Simulation summary

## cubic Pb7Se8Sn (Fm-3m, cubic)
PET-MAD-S 1.6 (machine-learned potential) results
V/N: 29 Å^3/atom

## tetragonal Pt3Ta (I4/mmm, tetragonal)
r2SCAN results
mean density of states in a window of roughly ±0.2 eV centred on EF: 0.307 states/eV per atom
G_VRH: 114.6 GPa
isotropic Young's modulus in the Voigt–Reuss–Hill (VRH) scheme: 302.7 GPa
C11: 397.2 GPa
C12: 248.0 GPa
C13: 215.3 GPa

## cubic ClFH8P2 (F-43m, cubic)
PBEsol results
remark: doubtful
hole effective mass (harmonic mean over directions): 1.284 m_0

## tetragonal MoNb6Ru (I4/mmm, tetragonal), +3.6% shear strain between [110] and [001]
r²SCAN+rVV10 results
theoretical VBM–CBM gap: 0.0 eV

## Mg4ZnS5 (R3m), +1.5% uniaxial strain along [11-20]
PBEsol results
V/N: 22 Å^3/atom

## MnO3Ti-II, at 2.5 GPa
r2SCAN results
max. atomic spin moment ms: 4.419 Bohr magnetons
lab value: MnO3Ti (R3c) at ambient pressure: ordered moment = 3.9 μB (for Mn, 2 K, neutron diffraction)

## orthorhombic CuNaS3Zr (Cmcm, orthorhombic)
HSE06 results
theoretical minimum direct band gap: 1.453 eV
lab value: band gap = 1.4 eV (powder, diffuse reflectance)

## monoclinic CaMgRb2Sb2 (P21/m, monoclinic)
PET-MAD-S 1.6 (machine-learned potential) results
V/N: 37 Å^3/atom